[GGA-PBE] rock-salt LiBr in Fm-3m, at 1 GPa: V/N = 20 Å³/atom; vs experimental value: LiBr (Fm-3m) at ambient pressure: volume = 20.81 Å³/atom (diffraction)
[PBE0] ordered Mg0.5Zn0.5Ga2O4 in F-43m: calculated electronic band gap = 5.1 eV; vs experimental value: Mg0.5Zn0.5Ga2O4 (alloy, Fd-3m): band gap = 4.75 eV (optical absorption)